First-principles data

crystal & space group & method & a-axis lattice constant [Å] & cell parameter along the b axis [Å] & lattice parameter c [Å] & mass density [g cm⁻³] & mean NN distance [Å] & minimum first-shell distance around N [Å] & expt. \\
\hline
C$_{9}$H$_{8}$ClNO$_{3}$ & P-1 & HSE06+D3 & 6.655 & 7.422 & 10.91 & 1.506 & 1.164 & 1.271 & a = 6.796, b = 7.386, c = 10.817 Å (single crystal, 120 K, single-crystal X-ray diffraction, on the paper's own axes) \\